Simulation summary

According to r2SCAN+rVV10, the (1 2 -1) surface plane of Ca3YTi4O12 in Pm has a surface energy σ of 1.55 J m⁻².

At the r2SCAN level, AlTaO4 in C2/m (temperature: 300) shows a κ_L,c(300 K) from DFT (r2SCAN) + phonon BTE of 14.83 W/mK. In the lab, it shows a thermal conductivity of 3.9 W/(m K) (polycrystal, 94.5% dense, 298 K, laser flash with DSC heat capacity).